formula; symmetry; method; volume after relaxation with a machine-learning interatomic potential instead of DFT [Å³ per atom]; MLFF formation energy E_form of the MLFF-optimised structure without DFT re-optimisation [eV atom⁻¹]; ML-potential decomposition energy (negative if stable, structure relaxed by the potential and not by DFT) [meV/atom]; measured
CsAu; I41md; a learned potential, on a structure that the potential relaxed and DFT didn't; 45.10; -0.102; 95; CsAu (Pm-3m): volume 38.71 Å³/atom (diffraction)
tetragonal ScSi; #127; a learned potential, on a structure that the potential relaxed and DFT didn't; 22.05; -0.363; 459; -
orthorhombic IrO₂H; #31; a learned potential, on a structure that the potential relaxed and DFT didn't; 8.35; -0.846; 69; -
triclinic NiGaSbS₄; #2; a learned potential, on a structure that the potential relaxed and DFT didn't; 21.91; -0.435; 133; -
tetragonal ScMn₄Be₈; #139; a learned potential, on a structure that the potential relaxed and DFT didn't; 9.88; -0.158; 50; -
triclinic BiRh₃S₆; #2; a learned potential, on a structure that the potential relaxed and DFT didn't; 17.60; -0.372; 151; -
orthorhombic Ti₇Ni₄SiB₁₂; #47; a learned potential, on a structure that the potential relaxed and DFT didn't; 9.27; -0.860; 64; -
orthorhombic MnFe₃B₂; #43; a learned potential, on a structure that the potential relaxed and DFT didn't; 9.05; -0.220; 40; -
ScBe2CN; P3m1; a learned potential, on a structure that the potential relaxed and DFT didn't; 8.61; -0.957; 103; -
orthorhombic MnFe₃B₃; #62; a learned potential, on a structure that the potential relaxed and DFT didn't; 8.66; -0.285; 22; -
rhombohedral LiAlB₄C₄; #160; a learned potential, on a structure that the potential relaxed and DFT didn't; 9.43; -0.181; 64; -
Mn2Be13Al4; P-6m2; a learned potential, on a structure that the potential relaxed and DFT didn't; 9.58; -0.091; 9; -